Task: estimate the r2SCAN+rVV10 result for Hg3CdS4 (mercury cadmium sulfide) (space group I-42m).
Answer: volume per atom 25.4 Å³/atom

Task: estimate the r2SCAN result for Sc2Hf3N4 (scandium hafnium nitride) (space group P-3m1).
Answer: volume per atom 12.8 Å³/atom

Task: estimate the AMSET (on r2SCAN's bands) result for Ba2PN3 (space group Cmce) (wavelength: 248, thickness: 2000, diameter: 50, bias: 3, gap: HSE06, bands: semilocal).
Answer: electron mobility (μ_e) in the PD 16.0 cm²/Vs and μ_p in the photodiode 6.9 cm²/Vs

Q: What does r2SCAN+U give for Na2Cu3(SeO3)4 (space group P-1) (remark: the magnetic order is undecided)?
A: The maximum atomic magnetic moment μ_max is 0.72 μB, the volume magnetization μ_0M is 0.03 T and the energy of the lowest non-ferromagnetic order relative to the ferromagnetic state is -8 meV per magnetic atom.

Task: estimate the r2SCAN result for the (110) surface of Na4Al2TaNbO10 (space group Pm).
Answer: E_surf 1.32 J m⁻²

Q: What does a learned potential, on a structure that the potential relaxed and DFT didn't give for Hf2TiIr3Zn3 (space group P63/mmc)?
A: The volume after relaxation with a machine-learning interatomic potential instead of DFT is 15.61 Å³/atom, the MLFF formation energy E_form of the MLFF-optimised structure without DFT re-optimisation is -0.523 eV atom⁻¹ and the MLIP energy above competing phases (MLIP-relaxed structure, no DFT relaxation) is 208 meV/atom.

Q: What does r2SCAN+rVV10 give for a (11-1)-oriented surface of Ir4Ge5Te3 (space group P1)?
A: The E_surf is 1.21 J m⁻².

Q: What does Boltzmann equation in r2SCAN+U give for Ba2CuTaO6 (barium copper tantalum oxide) (space group Fm-3m) (temperature: 300) (remark: without scattering by spins)?
A: The r2SCAN+U direction-averaged lattice thermal conductivity κ_L at 300 K is 7.30 W/mK, the r2SCAN+U BTE phonon thermal conductivity κ_ph in the direction of poorest heat conduction at 300 K is 7.30 W/mK and the lattice thermal conductivity anisotropy κ_max/κ_min at 300 K (r2SCAN+U, BTE) is 1.00.

Q: What does HSE06 give for Cu2HgTiSe4 (space group P-42m)?
A: The calculated E_gap is 1.83 eV.

Task: estimate the r2SCAN result for Zr2Nb2In (space group I4/mmm).
Answer: formation energy per atom -0.16 eV atom⁻¹

Task: estimate the r2SCAN+U result for brannerite-type MgV2O6 (space group C2/m).
Answer: ε_∞ 4.69, lowest zone-center optical phonon frequency 158 cm-1, top of the phonon spectrum at Γ with the LO–TO correction applied 1012 cm-1, frequency of the softest polar mode 179 cm-1 and Δn(0) 1.59

Task: estimate the r2SCAN, for the best-conducting or the mean polarisation result for In4S5 (indium sulfide) (space group I4/m) (wavelength: 633, thickness: 10).
Answer: lowest plasmon energy for the most conductive or the average polarisation 1.78 eV

Q: What does r2SCAN+U give for Sr6PbFe4O10Br4Cl2 (space group P-4m2)?
A: The bulk modulus is 46 GPa.

Task: estimate the vdW-DF-cx result for the Zn-Ga-Al compound Zn2GaAl2 (space group I4/mmm).
Answer: volume per atom 15.8 Å³/atom

Q: What does r2SCAN give for the (110) surface of Sc4TiO8 (space group Cm)?
A: The E_surf is 0.89 J m⁻².

As measured, CuAlO2 (R-3m) has a bulk modulus of 200 GPa (high-pressure X-ray diffraction).
Q: What does r2SCAN+U, Reuss's bound at 300 K give for 2H-CuAlO2?
A: The Reuss-averaged bulk modulus at 300 K from r2SCAN with a Hubbard U correction is 171.7 GPa.

Task: estimate the r2SCAN result for HfNbC (hafnium niobium carbide) (space group Pmn21).
Answer: volume per atom 15.2 Å³/atom

Q: What does r2SCAN give for a (211)-oriented surface of MgFeH3 (magnesium iron hydride) (space group Pm-3m)?
A: The E_surf is 1.10 J m⁻².

Q: What does r2SCAN+rVV10 give for KAcS2 (potassium actinium sulfide) (space group Fd-3m)?
A: The G is 25 GPa and the E is 61 GPa.

Q: What does r2SCAN+rVV10 give for InGe2Te (space group P-3m1)?
A: The volume per atom is 28.8 Å³/atom.

Task: estimate the r2SCAN result for CdSc2O4 (space group Pnma).
Answer: volume per atom 11.7 Å³/atom

Q: What does Meep, on r2SCAN+U with the gap of HSE06 give for Ni3PdPt2O9 (nickel palladium platinum oxide) (space group P-3) (remark: a lower bound)?
A: The WGP ER (λ = 248 nm) is 66.1 dB.

Task: estimate the r2SCAN result for the K-Au-Ga compound KAu8Ga14 (space group P-3m1).
Answer: magnetization M 0.00 μ_B/atom

Task: estimate the r2SCAN+U result for Na3MgFe2(PO4)3 (space group C2/c).
Answer: formation energy per atom -2.42 eV atom⁻¹

Task: estimate the Boltzmann equation in r2SCAN result for Cu3Zn2AsO6 (space group R-3c) (temperature: 300).
Answer: lattice thermal conductivity (κ_xx + κ_yy + κ_zz)/3 at 300 K in r2SCAN 8.2 W/mK, minimum over directions of the lattice thermal conductivity κ_l at 300 K from r2SCAN Boltzmann transport 7.45 W/mK, lattice thermal conductivity anisotropy ratio κ_max/κ_min at 300 K (BTE, r2SCAN) 1.14, ⟨Γ/ω⟩ (phonon BTE, r2SCAN, 300 K) 2.24 % and fractional contribution of intermode tunnelling to κ_ph at T = 300 K from the phonon Boltzmann equation in r2SCAN 6.00 %

Task: estimate the r2SCAN result for Hf3Ge (hafnium germanide) (space group P42/n).
Answer: G 68 GPa and E 174 GPa

Task: estimate the AMSET without the carriers' screening of phonons (r2SCAN's bands fitted to HSE06's, with spin-orbit coupling) result for Se2S (space group C2) (temperature: 600, bands: hse06, carriers: holes, doping: 19).
Answer: inverse hole lifetime due to polar phonons in the impurity-free crystal at 600 K 39.4 per ps and AMSET thermopower at 600 K for 10¹⁹ cm⁻³ hole doping 501 uV/K

Q: What does r2SCAN give for Co2CdIn5 (space group Cccm)?
A: The formation energy per atom is 0.08 eV atom⁻¹.

As measured, SiC (F-43m) has a hole mass of 0.45 m_e (3C).
Q: What does HSE06 with spin-orbit coupling where it matters, averaged at 300 K, over all directions give for zinc-blende SiC?
A: The HSE06 mean hole effective mass m_h* is 0.68 mₑ.

Task: estimate the r2SCAN result for Al3Ge2Sb3 (space group R3m).
Answer: mass density 4.39 g/cm^3, signed distance to the hull of all other phases (positive above) 55 meV/atom and energy of cohesion 3.42 eV atom⁻¹

Q: What does r2SCAN give for TiVAlN (space group P63mc)?
A: The mass density is 4.70 g/cm^3, the energy of cohesion is 5.52 eV atom⁻¹ and the DOS at E_F is 0.30 per eV per atom.

Task: estimate the r2SCAN result for V3B7 (vanadium boride) (space group C2/m).
Answer: volume per atom 8.0 Å³/atom